First-principles data

rhombohedral Ca3Sb2S4Te2 in R-3m, As_S center (next to 3 Ca and 3 Sb), 1 in every 16 substituted by HSE06+D3(BJ) (remark: doubtful: the run may have ended in a false, metastable or unconverged electronic or spin state) => calculated maximum gap around the Fermi energy 1.214 eV, calculated energy gap between occupied and unoccupied states 0.000 eV, net μ_spin per cell 0.500 μ_B, max. atomic spin moment m_s 0.112 μ_B
pyrite-type MgO2 by DD-RSH-CAM => calculated maximum gap around the Fermi energy 9.514 eV, calculated energy gap between occupied and unoccupied states 9.514 eV; vs experiment: MgO2 (Pa-3): optical gap = 4.41 eV (nanostructure, UV-Vis absorption)
monoclinic NaScAs2O7 in C2 by DD-RSH-CAM => calculated maximum gap around the Fermi energy 8.262 eV, calculated energy gap between occupied and unoccupied states 8.262 eV
trigonal InAl2PAs2 in P3m1 by PBE0 => calculated maximum gap around the Fermi energy 2.344 eV, calculated energy gap between occupied and unoccupied states 2.344 eV